Computed values

CN₂Sc₆ (C2/m), (100)-oriented surface, 13.7 Å film by HSEsol -> theoretical band-gap energy 0.0 eV
Ba₂CuO₄ (I4/mmm), (001)-oriented surface, 19.1 Å film by mBEEF -> density of states N(E) averaged over approximately EF ± 0.2 eV 0.507 states/eV per atom
Ba₄BiOP (I4mm) by DD-RSH-CAM -> theoretical widest band gap in the vicinity of the Fermi level 1.262 eV, theoretical E_LUMO − E_HOMO 1.262 eV
CuSiO₃ (copper metasilicate) (Pmma), Cd on the Cu site (Cd_Cu), 1 in 8 by DD-r2SCANH (remark: not the ground state) -> theoretical widest band gap in the vicinity of the Fermi level 5.518 eV, theoretical E_LUMO − E_HOMO 5.518 eV, total spin moment ms of the cell 6.998 μ_B, max. atomic spin moment ms 0.786 μ_B; vs observed: undoped CuSiO3 (dehydrated dioptase, R-3): band gap = 3.52 eV (powder, 300 K, UV-VIS reflectance)
AlLaMgY (F4̄3m), (110)-oriented surface, 10.6 Å film by DFT (r2SCAN) -> surface energy 1.0 J m-2
N₂Ra (C2/c) by DFT (r2SCAN) -> minimum interatomic distance 1.230 angstrom
CFe₂Sc₂Sn₂ (C2/m) by DFT (r2SCAN) -> minimum interatomic distance 1.972 angstrom
CGe₂ (I4₁/amd), (110)-oriented surface, 7.4 Å film by HISS -> theoretical band-gap energy 0.0 eV
Ir₃Ti₄ (R3̄) by DFT (LDA) -> density of states N(E) averaged over approximately EF ± 0.4 eV 1.029 states/eV per atom
As₂Ni₇Ta (I4/mmm), (100)-oriented surface, 3.7 Å film by DFT-PBEsol -> density of states N(E) averaged over approximately EF ± 0.2 eV 0.718 states/eV per atom
beta-Li3TaO4 (C2/c), Ru substituting for Ta, 1 in 4 by vdW-DF2 -> total spin moment ms of the cell 3.001 μ_B, max. atomic spin moment ms 1.918 μ_B
CoPd (P2₁/m) by DFT-PBEsol -> a-axis lattice constant 2.628 angstrom, lattice constant b 3.998 angstrom, c lattice constant 5.018 angstrom, density ρ 10.80 g cm⁻³, average distance from each atom to its closest neighbor 2.453 angstrom, mean bond length at the Pd site for 13-fold coordination 2.681 angstrom
TaMoN (P4/nmm), Cl substituting for N, 1 in 8 by DFT-PBEsol -> substitution energy E_sub 5.4 eV
NiAl12 (Im-3) by DFT (LDA) -> density of states N(E) averaged over approximately EF ± 0.4 eV 0.391 states/eV per atom
O₄TiV (Pmma), (100)-oriented surface, 3.8 Å film by hybrid DFT (HSE06) (remark: doubtful) -> theoretical band-gap energy 1.8 eV
2H-zinc selenide, Sn on the Se site (Sn_Se), 1 in 18 by MACE-MPA-0 (machine-learned potential) -> substitution energy E_sub 3.1 eV
AsMnSe (P2₁/c) by DFT-PBEsol -> minimum interatomic distance 2.320 angstrom
Ge₂LaPt₂Sc (P3̄m1), (101̄0)-oriented surface, 3.8 Å film by DFT-PBEsol -> average distance from each atom to its closest neighbor 2.632 angstrom, slab thickness between the outermost nuclei 2.878 angstrom, minimum interatomic distance 2.445 angstrom
InSc₂Se (R3̄m), Ge on the In site (Ge_In), 1 in 7 by r2SCAN+SOC -> density of states N(E) averaged over approximately EF ± 0.4 eV 0.434 states/eV per atom
Cu₄S₃Tl (P4/mmm), neutral Cu interstitial (Cuᵢ), 32-atom cell, from the pure elements by OFR2 (remark: doubtful: it includes the strain energy of another functional's geometry) -> energy of formation 0.5 eV
Br₂Cl₂Mo (C2/m) by HSE12s -> theoretical band-gap energy 0.0 eV
In₃PdSc₄, (110)-oriented film, about 9 Å thick (on the ordered crystal's own axes), with Al for the outermost In by hybrid DFT (HSE06) -> theoretical band-gap energy 0.0 eV
4H-zinc sulfide, Te on the S site (Te_S) (site 1 of 2), 1 in 16 by DFT (r2SCAN) -> substitution energy E_sub 1.4 eV
Cu₂H₄KRb (F4̄3m) by hybrid DFT (HSE06) -> νH 0.258, polycrystalline longitudinal sound velocity 4.255 km s⁻¹, transverse elastic wave velocity in the polycrystal 2.430 km s⁻¹, Debye temperature ΘD from the average sound velocity 328.3 K
F₆MgV (R3̄), S on the F site (S_F), 1 in 24 by hybrid DFT (HSE06) -> total spin moment ms of the cell 3 μ_B, max. atomic spin moment ms 0.837 μ_B
Cr₈GaTa₃ (P3m1), Mo on the Cr site (Mo_Cr) (site 2 of 4), 1 in 24 by MACE-MPA-0 (machine-learned potential) -> substitution energy E_sub 0.4 eV
Cu₄MgSc₂Y (R3̄m), neutral Y antisite on the Mg site (Y_Mg), 32-atom cell, from the pure elements by DFT (r2SCAN) -> energy of formation 0.3 eV
LaRuIrAsP (C2221) by hybrid DFT (HSE06) (remark: doubtful: the cell and its end members may not have kept one structure) -> mixing energy relative to LaRuIrAs₂ and LaRuIrP₂ in the I4̄m2 structure -3.155 meV atom⁻¹
Ge₂OSc₄ (I4/mmm), (100)-oriented surface, 6.2 Å film by r2SCAN+rVV10 -> theoretical band-gap energy 0.0 eV
Al₂Co₄NiPt (C2/m), Ge on the Al site (Ge_Al), 1 in 8 by MACE-MPA-0 (machine-learned potential) -> substitution energy E_sub 0.8 eV
AsCuZn (F4̄3m), (110)-oriented surface, 4.1 Å film by DFT-PBEsol -> surface energy 0.7 J m-2
Pd₆STe₅ (R32) by DFT (r2SCAN) -> average volume per atom 21 Å³ per atom